First-principles data

1. PNbS4 (I-4, tetragonal), under biaxial strain of -1% in the (001) plane: PBE (remark: without LO-TO splitting) highest optical phonon frequency at Γ 414 cm⁻¹
2. MgAuZn2 (Fm-3m): PET-OMat-S (machine-learned potential) (remark: without LO-TO splitting) highest optical phonon frequency at Γ 232 cm⁻¹
3. hexagonal La2O3, under biaxial strain of -1% in the (0001) plane: PBEsol (remark: without LO-TO splitting) highest optical phonon frequency at Γ 441 cm⁻¹; vs observed: unstrained La2O3 (P-3m1): highest zone-centre phonon 408 cm⁻¹ (single crystal, Raman spectroscopy)
4. LuRbSe2 (R-3m, rhombohedral): PBE (remark: without LO-TO splitting) highest optical phonon frequency at Γ 168 cm⁻¹
5. Al3PAs2 (P3m1, trigonal): GFN1-xTB (tight binding) (remark: without LO-TO splitting) highest optical phonon frequency at Γ 408 cm⁻¹
6. Co2PtPdSi4 (Pm): PET-OMat-S (machine-learned potential) (remark: without LO-TO splitting) highest optical phonon frequency at Γ 409 cm⁻¹
7. WO3 (Pm-3m, cubic), under biaxial strain of +0.8% in the (110) plane: WC (remark: without LO-TO splitting) highest optical phonon frequency at Γ 600 cm⁻¹
8. C5SnN8 (I-4, tetragonal): PET-OMat-S (machine-learned potential) (remark: without LO-TO splitting) highest optical phonon frequency at Γ 1494 cm⁻¹
9. Na3As-type Na3Sb, under biaxial strain of +0.8% in the (0001) plane: PET-OMAD-S (machine-learned potential) (remark: without LO-TO splitting) highest optical phonon frequency at Γ 197 cm⁻¹
10. Pd3Li (Pm-3m): PET-OMAD-S (machine-learned potential) (remark: without LO-TO splitting) highest optical phonon frequency at Γ 366 cm⁻¹
11. TiNbSr2O6 (P4/mmm, tetragonal): SevenNet-l3i5 (machine-learned potential) (remark: without LO-TO splitting) highest optical phonon frequency at Γ 596 cm⁻¹
12. TlPI4 (Cmmm): PBEsol (remark: without LO-TO splitting) highest optical phonon frequency at Γ 256 cm⁻¹
13. MgP2W2O10 (P1, triclinic): PET-OMat-S (machine-learned potential) (remark: without LO-TO splitting) highest optical phonon frequency at Γ 1082 cm⁻¹
14. Ga3AlCu4O8 (P-3m1, trigonal): MACE-MPA-0 (machine-learned potential) (remark: without LO-TO splitting) highest optical phonon frequency at Γ 717 cm⁻¹
15. R8 Si (R-3, rhombohedral), under biaxial strain of +1% in the (0001) plane: r2SCAN (remark: without LO-TO splitting) highest optical phonon frequency at Γ 466 cm⁻¹; vs observed: unstrained Si (Fd-3m): highest zone-centre phonon 520 cm⁻¹ (Raman scattering)
16. ScBO3 (Pmmn, orthorhombic): PBE (remark: without LO-TO splitting) highest optical phonon frequency at Γ 1416 cm⁻¹
17. Li2GeS3 (Cc, monoclinic): PET-OMat-S+D3(BJ) (machine-learned potential) (remark: without LO-TO splitting) highest optical phonon frequency at Γ 435 cm⁻¹
18. WSnO5 (C2, monoclinic): PET-OMat-S+D3(BJ) (machine-learned potential) (remark: without LO-TO splitting) highest optical phonon frequency at Γ 892 cm⁻¹
19. KSnF3 (Pm-3m): PET-OMat-S (machine-learned potential) (remark: without LO-TO splitting) highest optical phonon frequency at Γ 123 cm⁻¹
20. W2ZnMgO8 (P2, monoclinic): MACE-MPA-0 (machine-learned potential) (remark: without LO-TO splitting) highest optical phonon frequency at Γ 849 cm⁻¹
21. V2TaZrSi4 (Pmmm, orthorhombic): MACE-MPA-0 (machine-learned potential) (remark: without LO-TO splitting) highest optical phonon frequency at Γ 363 cm⁻¹
22. Sn3Ge3N8 (R3): PET-OMat-S+D3(BJ) (machine-learned potential) (remark: without LO-TO splitting) highest optical phonon frequency at Γ 790 cm⁻¹
23. CdMgAsCl (P-6m2, hexagonal): PET-OMAD-S (machine-learned potential) (remark: without LO-TO splitting) highest optical phonon frequency at Γ 216 cm⁻¹
24. Si2CGe (P-4m2, tetragonal), under biaxial strain of +2% in the (001) plane: GFN1-xTB (tight binding) (remark: without LO-TO splitting) highest optical phonon frequency at Γ 468 cm⁻¹